{"compound": "InGa3Al2N6", "space_group": "Cm", "system": "-1.5% biaxial strain in the (010) plane", "method": "DFT-PBEsol", "average volume per atom [Å^3/atom]": 11.4}
{"compound": "Ni4PtFeMn2", "space_group": "Pmm2", "system": "-1.5% biaxial strain in the (010) plane", "method": "DFT-PBEsol", "average volume per atom [Å^3/atom]": 11.3}
{"compound": "SnP", "space_group": "I4mm", "system": "-1% biaxial strain in the (001) plane", "method": "PET-MAD-S 1.6 (machine-learned potential)", "average volume per atom [Å^3/atom]": 22.1}
{"compound": "rock-salt NbC", "space_group": "Fm-3m", "method": "DFT-PBE", "average volume per atom [Å^3/atom]": 11.3, "measured": "volume 11.16 Å³/atom (diffraction)"}
{"compound": "ZrZnSi", "space_group": "P-62m", "method": "MACE-MPA-0 (machine-learned potential)", "average volume per atom [Å^3/atom]": 16.8}
{"compound": "4H-SiC", "space_group": "P63mc", "system": "-1.5% biaxial strain in the (0001) plane", "method": "DFT (LDA)", "average volume per atom [Å^3/atom]": 9.9, "measured": "unstrained SiC (27-layer polytype, R3m): volume 10.34 Å³/atom (diffraction)"}
{"compound": "Sn2AuPd3", "space_group": "P-3m1", "system": "-2% uniaxial strain along [1-100]", "method": "DFT-PBEsol", "average volume per atom [Å^3/atom]": 16.9}
{"compound": "ordered Ge0.25Si0.75", "space_group": "Pm", "method": "rev-vdW-DF2", "average volume per atom [Å^3/atom]": 21.1}
{"compound": "ScGaO3", "space_group": "P63/mmc", "system": "+1% uniaxial strain along [0001]", "method": "MACE-MPA-0 (machine-learned potential)", "average volume per atom [Å^3/atom]": 11.4}
{"compound": "SnAl2BaO6", "space_group": "P4/mmm", "method": "DFT-PBEsol", "average volume per atom [Å^3/atom]": 10.8}
{"compound": "ZrGeSi2O8", "space_group": "C2/m", "system": "at 6 GPa", "method": "PET-OMat-S (machine-learned potential)", "average volume per atom [Å^3/atom]": 9.4}
{"compound": "Na4AgCl5", "space_group": "Immm", "method": "PET-OMat-S (machine-learned potential)", "average volume per atom [Å^3/atom]": 22.9}
{"compound": "Sb2Te3", "space_group": "R-3m", "system": "-0.75% uniaxial strain along [11-20]", "method": "PBE+D3(BJ)", "average volume per atom [Å^3/atom]": 31.4, "measured": "unstrained Sb2Te3 (R-3m): volume 31.24 Å³/atom (diffraction)"}
{"compound": "In2TeSe", "space_group": "R3m", "method": "PET-OMAD-S+D3(BJ) (machine-learned potential)", "average volume per atom [Å^3/atom]": 29.8}
{"compound": "LuSeF", "space_group": "R-3m", "method": "SevenNet-l3i5 (machine-learned potential)", "average volume per atom [Å^3/atom]": 20.2}
{"compound": "C54 TiSi2", "system": "+2.4% uniaxial strain along [010]", "method": "DFT-PBE", "average volume per atom [Å^3/atom]": 14.5, "measured": "unstrained TiSi2 (Fddd): volume 14.14 Å³/atom (diffraction)"}
{"compound": "Sr2HfNbO6", "space_group": "P4/mmm", "method": "DFT-PBE", "average volume per atom [Å^3/atom]": 13.8}
{"compound": "Ga3V3N8", "space_group": "P-6", "system": "-1.5% uniaxial strain along [0001]", "method": "MACE-MPA-0 (machine-learned potential)", "average volume per atom [Å^3/atom]": 13.3}
{"compound": "TiZrCN", "space_group": "P4/mmm", "method": "DFT-PBEsol", "average volume per atom [Å^3/atom]": 11.1}
{"compound": "ordered Mg0.4Zn0.6S", "space_group": "R3m", "system": "+3% biaxial strain in the (0001) plane", "method": "PET-MAD-S 1.6+D3(BJ) (machine-learned potential)", "average volume per atom [Å^3/atom]": 21.3}
{"compound": "VMo2WS8", "space_group": "P3m1", "system": "+3% uniaxial strain along [11-20]", "method": "PBE+D3(BJ)", "average volume per atom [Å^3/atom]": 17.4}
{"compound": "Sn8AuPd", "space_group": "C222", "system": "+3% uniaxial strain along [010]", "method": "revPBE", "average volume per atom [Å^3/atom]": 26.7}
{"compound": "Cs2SnPbCl6", "space_group": "P4/mmm", "system": "+1% biaxial strain in the (001) plane", "method": "DFT-PBEsol", "average volume per atom [Å^3/atom]": 35.1}
{"compound": "Mo2Zr3N5", "space_group": "R-3m", "system": "-1% biaxial strain in the (0001) plane", "method": "DFT-PBEsol", "average volume per atom [Å^3/atom]": 10.9}
{"compound": "CsBrF", "space_group": "I4/mmm", "system": "+0.75% biaxial strain in the (001) plane", "method": "DFT-PBEsol", "average volume per atom [Å^3/atom]": 30.3}
{"compound": "Ge3N4", "space_group": "I-43d", "method": "r²SCAN+rVV10", "average volume per atom [Å^3/atom]": 11.4}
{"compound": "CoFeLu2C2", "space_group": "Pmmm", "system": "-1.2% biaxial strain in the (100) plane", "method": "PET-OMat-S (machine-learned potential)", "average volume per atom [Å^3/atom]": 14.0}
{"compound": "FeCuSeTe", "space_group": "Pmm2", "method": "rev-vdW-DF2", "average volume per atom [Å^3/atom]": 21.5}
{"compound": "Cu3S2Se", "space_group": "P-6m2", "system": "-1.2% uniaxial strain along [0001]", "method": "DFT (LDA)", "average volume per atom [Å^3/atom]": 16.9}
{"compound": "fcc Ag", "method": "DFT (LDA)", "average volume per atom [Å^3/atom]": 16.3, "measured": "volume 17.06 Å³/atom (diffraction)"}
{"compound": "Mn3O4", "space_group": "Fdd2", "system": "-1.6% uniaxial strain along [001]", "method": "DFT-PBEsol", "average volume per atom [Å^3/atom]": 10.7, "measured": "unstrained Mn3O4 (I41/amd): volume 11.21 Å³/atom (diffraction)"}
{"compound": "InYN2", "space_group": "R-3m", "method": "TPSS", "average volume per atom [Å^3/atom]": 13.7}